First-principles data

crystal  symmetry  observed  theory  average volume per atom [Å³/atom]
Pd2In  Pnma  -  DFT (r2SCAN)  16.5
Mn2CrSbO6  P21/c  volume 10.63 Å³/atom (300 K, diffraction)  r2SCAN+U  10.6
V6SnSi  Pm-3  -  DFT (r2SCAN)  13.9
Rb2CuF5  Pnma  -  DFT (r2SCAN)  15.8
SrLaH5  I41md  -  DFT (r2SCAN)  13.1
CuGaOS  P4/nmm  -  DFT (r2SCAN)  15.2
SrY  P-3m1  -  DFT (r2SCAN)  42.1
MgV5O10  P-1  -  DFT (r2SCAN)  10.1
GeSb4Se7  P-3m1  -  r2SCAN+D4  26.5
LiNiSb  F-43m  -  DFT (r2SCAN)  16.9
Ba4Pd  P2/m  -  DFT (r2SCAN)  54.7
Zn15PtO16  Cm  -  DFT (r2SCAN)  12.0
ScTi2Co3  P4/mmm  -  DFT (r2SCAN)  14.1
Nd2Te5  Cmcm  volume 30.62 Å³/atom (diffraction)  r2SCAN+D4  31.3
CaPd4Al8  I4/mmm  -  r2SCAN+rVV10  16.0
Ca3RhGa3  Cmcm  -  DFT (r2SCAN)  22.6
SrAl2Si2  P-3m1  -  DFT (r2SCAN)  22.6
Sr3Cu8Sn4  P63mc  -  DFT (r2SCAN)  19.6
LaPdIn4  Cmcm  -  r2SCAN+rVV10  23.7
Mg2HgSe3  P-4m2  -  r2SCAN+rVV10  27.0
Hf3Al2  P42/mnm  -  DFT (r2SCAN)  19.6
HoNi4Zn8  I4/mmm  -  DFT (r2SCAN)  13.6
Ce4Si3S12  R3c  volume 22.33 Å³/atom (diffraction)  DFT (r2SCAN)  22.7
ScPtSi  Pnma  -  r2SCAN+rVV10  16.4